Crystal	Symmetry	Case	Functional	Remark	Result	experiment
Ag₃PS₄ (silver tetrathiophosphate)	No. 31	-	HSE06	-	theoretical bandgap energy 2.21 eV	optical gap = 2.43 eV (at room temperature, by diffuse reflectance)
CdAlInS₄	No. 82	-	HSE06	-	mass density 3.622 g cm⁻³; average nearest-neighbor distance ⟨dNN⟩ 2.355 Å; lattice parameter along the a axis 7.416 Å; cell parameter along the c axis 6.377 Å; average bond length from In to its 4 closest atoms 2.485 Å; average bond length from Al to its 4 closest atoms 2.274 Å	-
Li₂ScGaTe₄	No. 82	-	LDA	-	formation energy -0.76 eV/atom	-
CaCdYZn	No. 99	-	r2SCAN	-	mass density 5.062 g cm⁻³; average nearest-neighbor distance ⟨dNN⟩ 3.138 Å; lattice parameter along the a axis 3.687 Å; cell parameter along the c axis 7.402 Å; Cd-site bond length averaged over the 14 nearest neighbours 3.442 Å	-
ordered Mg₀.₇₅Cd₀.₂₅O	No. 65	-	PBEsol	-	arithmetic mean of the Voigt and Reuss shear moduli 91.13 GPa; Young's modulus E in the Hill approximation 227.9 GPa; isotropic Poisson ratio (VRH) 0.251; longitudinal sound velocity vl (polycrystalline) 7.404 km s⁻¹; polycrystalline shear wave velocity 4.272 km s⁻¹; θD from elastic constants 647.7 K	-
HfZrCu	No. 129	-	revTPSS	doubtful: it includes the strain energy of another functional's geometry	formation energy -0.14 eV/atom	-
NbPt₃S₈	No. 164	at the lattice parameters of NbSn₃S₈	LDA	-	D(E) averaged from about 0.4 eV below to about 0.4 eV above EF 0.316 states/eV per atom	-
Ta4Nb3Ti	P4/mmm	-	LDA	-	theoretical bandgap energy 0.00 eV	-
Mg2YSi2	P4/mmm	-0.8% biaxial strain in the (001) plane	HSEsol	without LO-TO splitting	maximum zone-center phonon frequency (no LO-TO splitting) 498 cm^-1	-
YZrLi2	Fm-3m	-	SevenNet-l3i5 (machine-learned potential)	-	V/N 22.4 Å³ per atom	-
HfGeO₄ (hafnium germanate)	No. 47	-	PBEsol	-	polycrystalline shear wave velocity 3.649 km s⁻¹; θD from elastic constants 543.1 K	-
TiTa2Si2	P4/mbm	-	PBEsol	-	compression modulus 205 GPa	-
ScAlN2	P3m1	-2.25% uniaxial strain along [11-20], other dimensions held	PBEsol	-	E_strained − E_unstrained 5.541 meV/atom; uniaxial stress (tension positive) -6.410 GPa	-
BaWF₆	No. 225	[001] axis strained uniaxially by +1%	optB88-vdW	doubtful: the average over energy may be far from the value at the Fermi level itself, and can even change the other way	D(E) averaged from about 0.2 eV below to about 0.2 eV above EF 1.947 states/eV per atom	-
Ir₃NiSi₂	No. 115	-	r2SCAN+rVV10	-	D(E) averaged from about 0.2 eV below to about 0.2 eV above EF 0.541 states/eV per atom	-
TaTi₃Mo₄	No. 47	-	PET-OMat-S (machine-learned potential)	-	arithmetic mean of the Voigt and Reuss shear moduli 14.18 GPa; Young's modulus E in the Hill approximation 41.43 GPa; isotropic Poisson ratio (VRH) 0.461; longitudinal sound velocity vl (polycrystalline) 4.647 km s⁻¹; polycrystalline shear wave velocity 1.245 km s⁻¹; θD from elastic constants 167.6 K	-
LaSe2	Immm	+2.25% biaxial strain in the (010) plane	r2SCAN+D3(BJ)-ATM	-	lowest q = 0 optical phonon frequency ν_opt (minus sign if imaginary) -41.08 cm^-1; ⟨ε∞⟩ 6.497; static refractive index n(0) averaged over directions 2.549	-
CaLiScIn	F-43m	-	HSE06	-	D(E) averaged from about 0.2 eV below to about 0.2 eV above EF 0.537 states/eV per atom; mean Fermi velocity ⟨vF⟩ 4.130 10⁵ m/s; arithmetic mean of the Voigt and Reuss shear moduli 30.19 GPa; Young's modulus E in the Hill approximation 73.21 GPa; C11 67.82 GPa; C12 29.70 GPa	-
Mg₃InN₃	No. 123	-	PBEsol	-	theoretical bandgap energy 0.00 eV	-
NiRhCu₈	No. 10	-	AM05	-	D(E) averaged from about 0.2 eV below to about 0.2 eV above EF 0.546 states/eV per atom	-
InB4NAs4	R3m	-	PET-MAD-S 1.6 (machine-learned potential)	-	V/N 14.1 Å³ per atom	-
Na₆TePo₂	No. 71	-	r2SCAN+D3(BJ)-ATM	-	theoretical bandgap energy 2.04 eV	-
NbAl	No. 227	at the lattice parameters of WAl	HSE06	without LO-TO splitting	maximum zone-center phonon frequency (no LO-TO splitting) 366 cm^-1	-
Y₂SnMoO₈	No. 82	-	PBEsol	-	low-frequency dielectric constant 21.0	-